Task: estimate the PET-OMAD-S (machine-learned potential) result for TaMoS₂Se₂ (space group P3m1, #156) (remark: doubtful: it includes the strain energy of another functional's geometry).
Answer: formation energy -0.90 eV/atom

Q: What does LDA give for a two-dimensional (2D) nanosheet of MoS₂?
A: The mean electron effective mass is 0.45 m_e.

Q: What does PBEsol+D3(BJ) give for rutile MgF₂ (space group P4₂/mnm, #136) (at 2.5 GPa)?
A: The volume is 10.6 Å³/atom.
Experiment gives MgF2 (P42/mnm) at ambient pressure a volume of 10.73 Å³/atom (diffraction).

Task: estimate the HSE06 result for a two-dimensional (2D) nanosheet of PbSTe.
Answer: calculated band gap 0.00 eV

Q: What does LDA give for GaAl₂As₃ (space group Imm2, #44) (at 6 GPa)?
A: The hole mass (harmonic mean over directions) is 0.217 m_e.

Q: What does PBEsol give for WB₄ (space group Immm, #71) (biaxially strained by +0.75% in the (001) plane)?
A: The longest distance from B to its first shell of neighbours is 1.940 Å and the strain normal to the (001) plane is -0.163 %.

Task: estimate the LDA result for CdZnO₂ (space group P4̄m2, #115) (biaxially strained by +1.2% in the (001) plane).
Answer: lowest optical phonon at the zone centre (negative if imaginary) 96.79 cm⁻¹

Q: What does PBEsol give for beta-quartz GeO2 (space group P6222) (remark: doubtful)?
A: The lattice constant c is 5.897 Å, the mean distance to the nearest neighbour is 1.736 Å, the shortest distance from O to its first shell of neighbours is 1.736 Å and the longest distance from O to its first shell of neighbours is 1.736 Å.

Q: What does PBEsol give for a two-dimensional (2D) nanosheet of VS₂ (fixed TaS₂ cell)?
A: The density of states within about 0.2 eV of the Fermi level is 0.423 states/eV per atom, the spin polarisation near the Fermi level is -46.01 % and the largest spin moment on one atom is 0.798 μB.

Task: estimate the PBE result for HoCo4Pb6 (space group I-42m).
Answer: formation energy 0.14 eV/atom

Q: What does rigid-ion Morse (force field) give for ZrTi2O6 (space group C222)?
A: The volume is 21.8 Å³/atom.

Q: What does AM05 give for WC-type NbN (at 12 GPa)?
A: The volume is 10.4 Å³/atom.
Experimentally, NbN (P-6m2) at ambient pressure has a volume of 10.44 Å³/atom (diffraction).

Q: What does GW (G0W0 from PBE) give for Li₂HfF₆ (space group P3̄1m, #162)?
A: The calculated smallest direct gap is 11.66 eV.

Task: estimate the revPBE result for NbMoN₂ (space group P3̄m1, #164) (biaxially strained by -1.5% in the (0001) plane).
Answer: density of states within about 0.2 eV of the Fermi level 0.450 states/eV per atom

Q: What does LDA give for Na₂H₂OSe (space group Pm, #6) (at 4 GPa)?
A: The volume is 12.7 Å³/atom.

Q: What does rev-vdW-DF2 give for CdSc₄Te₇ (space group P3̄m1, #164)?
A: The density is 5.547 g/cm³, the mean distance to the nearest neighbour is 2.896 Å, the lattice constant a is 4.147 Å, the lattice constant c is 23.83 Å and the mean distance from the Cd site to its 6 nearest neighbours is 3.013 Å.

Task: estimate the PBEsol result for InGa2As3 (space group I-4m2) (+2.4% biaxial strain in the (001) plane, other dimensions held).
Answer: mean distance to the nearest neighbour 2.534 Å, shortest distance from Ga to its first shell of neighbours 2.510 Å and longest distance from Ga to its first shell of neighbours 2.517 Å

Task: estimate the PET-MAD-S 1.6 (machine-learned potential) result for TiZr₂Ta₅Si₄ (space group Cmm2, #35) (uniaxial strain ∥ [010]: -3%, transverse dimensions constant).
Answer: energy relative to the unstrained cell 14.87 meV/atom and uniaxial stress, positive in tension -9.631 GPa

Task: estimate the PBE result for Ba₃HfTi₂O₉ (space group Pmm2, #25) (biaxially strained by +1.6% in the (001) plane).
Answer: mean electron effective mass 0.85 m_e

Q: What does PBEsol give for Hf₂Mo₂CN (space group Cmmm, #65) (biaxially strained by +2% in the (010) plane)?
A: The density of states within about 0.2 eV of the Fermi level is 0.643 states/eV per atom, the energy relative to the unstrained cell is 15.72 meV/atom and the mean in-plane stress, positive in tension is 8.917 GPa.

Task: estimate the PBE+D3(BJ) result for a two-dimensional (2D) nanosheet of LuInAsCl.
Answer: calculated band gap 1.67 eV

Q: What does PBE give for rhombohedral CsGeBr₃ (space group R3m, #160) (biaxially strained by -2% in the (0001) plane)?
A: The lattice constant a is 7.885 Å, the density is 3.863 g/cm³, the mean distance to the nearest neighbour is 2.840 Å, the shortest distance from Ge to its first shell of neighbours is 2.562 Å and the longest distance from Ge to its first shell of neighbours is 2.562 Å.
In experiments on unstrained CsGeBr3 (R3m), a = 7.899, c = 9.998 Å (powder X-ray diffraction).

Q: What does PBE give for Sc₂GaAlO₆ (space group P6̄m2, #187)?
A: The mean electron effective mass is 0.56 m_e.

Task: estimate the MACE-MPA-0 (machine-learned potential) result for TiTaRu₄ (space group F4̄3m, #216).
Answer: volume 15.4 Å³/atom

Task: estimate the r2SCAN+D3(BJ) result for delta-HAlO₂ (space group Pmn2₁, #31).
Answer: calculated smallest direct gap 6.835 eV

Q: What does WC give for LiGaSe₂ (space group Pna2₁, #33)?
A: The mean electron effective mass is 0.24 m_e.

Q: What does HSE06@PBE give for spinel Na₂MoO₄ (biaxially strained by -1% in the (001) plane)?
A: The calculated smallest direct gap is 6.362 eV.
When unstrained Na2MoO4 (Fd-3m) is measured, the optical gap is 4.57 eV (absorption edge from [F(R)hv]^2 plot, UV-Vis diffuse reflectance).

Task: estimate the r2SCAN result for YIn₂N₃ (space group C2/c, #15).
Answer: lattice constant a 5.745 Å, lattice constant b 10.13 Å, lattice constant c 5.806 Å, density 7.471 g/cm³, mean distance to the nearest neighbour 2.320 Å and β of the conventional cell 108.4 °

Task: estimate the HSE06@PBE result for BaCaF4 (space group R-3m).
Answer: calculated smallest direct gap 8.857 eV

Q: What does PBEsol give for ScGaN2 (space group P4/mmm)?
A: The density is 5.658 g/cm³, the mean distance to the nearest neighbour is 2.182 Å, the lattice constant a is 3.086 Å, the lattice constant c is 4.398 Å and the mean distance from the Ga site to its 6 nearest neighbours is 2.188 Å.

Q: What does PBE+D3(BJ) give for AlBNAs (space group P6̄m2, #187) (remark: doubtful)?
A: The shear modulus (Hill average) is 48.85 GPa, the Young's modulus (Hill average) is 121.6 GPa, the elastic constant C11 is 411.4 GPa, the elastic constant C12 is 148.8 GPa, the elastic constant C13 is 2.42 GPa and the elastic constant C33 is 32.63 GPa.

Q: What does r2SCAN give for NiAg (space group R3̄m, #166) (remark: doubtful: it includes the strain energy of another functional's geometry)?
A: The formation energy is 0.34 eV/atom.